DFT results

- Ce (P6_3/mmc, #194): GGA-PBEsol (remark: doubtful) atomic volume 23 Å3/atom; vs experiment: Ce (Fm-3m): volume = 34.37 Å³/atom (diffraction)